Computed values

We ran DFT-r2SCAN on TlCsO₂ in R-3m and found that its theoretical smallest direct gap is 1.50 eV. When WLiKO₄ in P6₃ is calculated with DFT-r2SCAN, the formation energy per atom is -2.39 eV/atom. When Pd₂TiMg in Fm-3m is calculated with r2SCAN, from the optical spectrum, the Drude plasma frequency is 4.91 eV. When SnTiHf in P6₃/mmc is calculated with DFT-r2SCAN, the volume per atom is 19.6 Å3/atom. We ran DFT-HSE06 on PdBrCl in P2₁/c and found that its theoretical E_g is 2.35 eV. When W₂InRbO₈ in P-3m1 is calculated with DFT-HSE06, the theoretical smallest direct gap is 6.36 eV. When AlGaSiO₄ in Pna2₁ is calculated with DFT-r2SCAN, the ρ_calc is 3.11 g/cm^3, the energy above the lowest-energy combination of other phases is 117 meV/atom and the cohesive energy (E_coh) is 5.82 eV/atom. When rhombohedral USrO₄ (temperature: 300) is calculated with DFT-r2SCAN, the maximum directional lattice thermal conductivity at 300 K from the Boltzmann transport equation with r2SCAN is 8.45 W/(m K), the lattice thermal conductivity along the least conductive direction at 300 K (r2SCAN) is 8.28 W/(m K), the ratio of the largest to the smallest principal lattice thermal conductivity at 300 K calculated with r2SCAN is 1.0, the directionally averaged lattice thermal conductivity κ_l at 300 K for a monoisotopic composition (Peierls–Boltzmann equation, r2SCAN) is 8.40 W/(m K), the mean phonon Γ/ω (r2SCAN, 300 K) is 1.9 % and the four-phonon scattering fraction for heat-carrying modes at 300 K from the Boltzmann transport equation with r2SCAN is 4 %. We ran G0W0@r2SCAN on CsBrF in I4/mmm and found that its G0W0-corrected r2SCAN minimum direct band gap is 5.61 eV and its minimum direct gap minus fundamental gap from G0W0 on top of r2SCAN is 0.07 eV. When Ga₂Zn₃Si₃N₈ in P-4 is calculated with r2SCAN+rVV10, the magnetization M is 0.00 Bohr magnetons per atom. We ran r2SCAN, of the electrons alone, at long wavelengths on OsPS in P2₁/c and found that its refractive index n is 3.892 and its n_max − n_min is 0.151. We ran derived from G0W0@r2SCAN on γ-InSe in R3m and found that its theoretical absolute difference between the G0W0 band gap and 2.3 eV is 0.85 eV. When AlZnSbSe in Pmn2₁ is calculated with a calculation of effective masses (r2SCAN on HSE06's structure, without spin-orbit coupling), the ⟨m_h*⟩ is 0.31 mₑ, the m*_DOS,e is 0.15 mₑ, the lightest principal electron mass is 0.13 mₑ, the maximum directional electron effective mass is 0.21 mₑ, the energy separation to the next conduction band at the CBM is 0.43 eV and the hole density-of-states effective mass is 0.51 mₑ. We ran PBEsol, at 300 K with vibrations on SnTi₂ in P6₃/mmc and found that its atomic volume at 300 K with phonon contributions (PBEsol) is 17.89 Å3/atom. Measurements on SnTi2 (P63/mmc) find a volume of 17.81 Å³/atom (diffraction). We ran r2SCAN+rVV10 on SrBrCl in P4/nmm (no spin) and found that its theoretical smallest direct gap is 4.90 eV. We ran DFT-r2SCAN on Ag₂YSi₂ in I4/mmm and found that its ρ_calc is 6.52 g/cm^3, its energy above the lowest-energy combination of other phases is -19 meV/atom, its cohesive energy (E_coh) is 4.26 eV/atom and its density of states at the Fermi energy is 0.19 per eV per atom. When ZnNiF6 in R-3 is calculated with r2SCAN+U, the magnetization M is 0.00 Bohr magnetons per atom. We ran DFT-r2SCAN on ZnLaPO in P3m1 (temperature: 300, grain: 20) and found that its maximum directional lattice thermal conductivity at 300 K from the Boltzmann transport equation with r2SCAN is 6.61 W/(m K), its directionally averaged lattice thermal conductivity κ_l at 300 K for a monoisotopic composition (Peierls–Boltzmann equation, r2SCAN) is 6.15 W/(m K), its four-phonon scattering fraction for heat-carrying modes at 300 K from the Boltzmann transport equation with r2SCAN is 8 % and its r2SCAN BTE mean free path Λ_50 at 50% thermal conductivity accumulation at 300 K is 53.4 nm. We ran DFT-r2SCAN on PdO2 in Pa-3 and found that its formation energy per atom is -0.38 eV/atom. We ran r2SCAN+rVV10 on Sr2Zn2I in P-6m2 and found that its ρ_calc is 4.69 g/cm^3 and its cohesive energy (E_coh) is 2.54 eV/atom. We ran r2SCAN with the coupling to phonons on Zr2ReTc3 in P63/mmc and found that its linear specific heat coefficient at the r2SCAN level is 24.40 mJ/(mol K²). We ran PBEsol, quasi-harmonic to first order on HfLaP₂ in R-3m and found that its PBEsol coefficient of linear thermal expansion (CLTE) at 300 K, averaged over the three axes is 7.9 10⁻⁶/K, its average α_L (PBEsol, 300–1000 K) is 8.5 10⁻⁶/K, its average Grüneisen parameter at 300 K (PBEsol) is 1.45 and its thermal pressure coefficient αK_T at 300 K (PBEsol) is 2.59 MPa/K. When Be₂CuRh in Fm-3m is calculated with PBEsol with the coupling to phonons, the Sommerfeld coefficient is 4.16 mJ/(mol K²). We ran r2SCAN+rVV10 on PtSeO₃ in C2/m and found that its formation energy per atom is -0.60 eV/atom. We ran DFT (LDA) on Li₃PCl₆ in R3 and found that its TD-DFT optical penetration depth δ_p at λ = 30.4 nm is 487.9 nm, its TD-DFT optical penetration depth δ_p at λ = 58.4 nm is 15.7 nm, its R(30.4 nm) from TDDFT is 0.16 %, its R(58.4 nm) from TDDFT is 5.4 % and its optical penetration depth at 30.4 nm divided by that at 58.4 nm is 31.1. When RbPdTlP2 in Cmcm is calculated with DFT-r2SCAN, the formation energy per atom is -0.40 eV/atom. When CsAgH2 in R-3m is calculated with r2SCAN+rVV10, the ρ_calc is 3.42 g/cm^3 and the cohesive energy (E_coh) is 2.20 eV/atom. We ran DFT-r2SCAN on Ba2Bi2O2S3 in C2/m and found that its ρ_calc is 6.06 g/cm^3, its energy above the lowest-energy combination of other phases is 4 meV/atom and its cohesive energy (E_coh) is 4.29 eV/atom. When GeICl₄ in P-1 is calculated with optB86b-vdW, the theoretical smallest direct gap is 1.77 eV. We ran DFT-r2SCAN on GaIrY in Pnma and found that its shear modulus G is 34 GPa and its elastic modulus is 95 GPa. We ran r2SCAN+rVV10 on KICl₂ in Pbca and found that its energy above the lowest-energy combination of other phases is 22 meV/atom. When UCdO₄ in Cmmm is calculated with r2SCAN+D4, the volume per atom is 14.1 Å3/atom. Experiment gives it a volume of 14.09 Å³/atom (diffraction).